According to rev-vdW-DF2, Fe2PBr in #156 (remark: not the ground state) has a calculated E_g of 0.00 eV.
Experimentally, InSb (zinc blende, F-43m) at ambient pressure has a highest zone-centre phonon of 180 cm⁻¹ (Raman spectroscopy). According to PET-OMat-S+D3(BJ) (machine-learned potential), zinc-blende indium antimonide (at 8 GPa) (remark: without LO-TO splitting) has an ω_max(Γ) of 204 cm-1.
According to DFT (PBEsol), PbTi2NbO6 in #123 (remark: doubtful: it includes the strain energy of another functional's geometry) has a ΔE_f of -2.28 eV/atom.
At the DFT (PBE) level, Li2NbBiO6 in #148 shows a ΔE_f of -1.86 eV/atom.